First-principles data

- YSe [P6̄m2]: r²SCAN mean atomic volume 24.6 Å³ per atom; vs expt.: YSe (Fm-3m): volume 23.76 Å³/atom (diffraction)
- Rb₂ZrS₂F₂ [C2/m]: r²SCAN+rVV10 mean atomic volume 22.9 Å³ per atom
- ordered Ba₀.₅Sr₀.₅TiO₃ [Cm]: r²SCAN mean atomic volume 12.5 Å³ per atom
- CaIrInH₆ [F4̄3m]: r²SCAN mean atomic volume 12.0 Å³ per atom
- PbV₂O₆ [R3]: r²SCAN mean atomic volume 13.7 Å³ per atom
- B2O3 [Imm2]: r²SCAN mean atomic volume 7.4 Å³ per atom; vs expt.: B2O3 (P3121): volume 9.05 Å³/atom (diffraction)
- MnP-type IrSi [Pnma]: r²SCAN mean atomic volume 14.1 Å³ per atom; vs expt.: volume 13.99 Å³/atom (diffraction)
- RuPdBe₂ [Fm3̄m]: r²SCAN mean atomic volume 10.9 Å³ per atom
- Na₃AlF₆ [Ia3̄d], spin polarization neglected: r²SCAN+rVV10 mean atomic volume 13.3 Å³ per atom; vs expt.: Na3AlF6 (P21/c): volume 11.72 Å³/atom (diffraction)
- Li₄FeAs₂ [Pma2]: r²SCAN mean atomic volume 15.5 Å³ per atom
- BaSnF₅ [I4/mmm]: r²SCAN mean atomic volume 19.1 Å³ per atom
- YSeBr [Pmmn]: r²SCAN+D4 mean atomic volume 31.2 Å³ per atom
- Sr₅Ag₆Te₂ [R3̄m]: r²SCAN+rVV10 mean atomic volume 29.5 Å³ per atom
- Ag₃PF₆ [P3̄1m]: r²SCAN+rVV10 mean atomic volume 13.6 Å³ per atom
- GeOF₂ [C2/c]: r²SCAN+D4 mean atomic volume 10.6 Å³ per atom
- Cu4InSn [F-43m]: r²SCAN mean atomic volume 15.0 Å³ per atom
- TiRh₉ [P4/m]: r²SCAN mean atomic volume 13.8 Å³ per atom
- SrCdSn₂O₆ [R3]: r²SCAN mean atomic volume 13.8 Å³ per atom
- LiCaBi [Pnma]: r²SCAN mean atomic volume 26.0 Å³ per atom
- Li3RhAl2 [P-3m1]: r²SCAN mean atomic volume 14.5 Å³ per atom
- RbTaWN₄ [Pc]: r²SCAN mean atomic volume 22.1 Å³ per atom
- V₅S₄ [I4/m]: r²SCAN mean atomic volume 14.0 Å³ per atom; vs expt.: volume 14.47 Å³/atom (diffraction)
- YGe₂ [Cmcm]: r²SCAN mean atomic volume 21.5 Å³ per atom
- YPtGa [Pnma]: r²SCAN mean atomic volume 19.4 Å³ per atom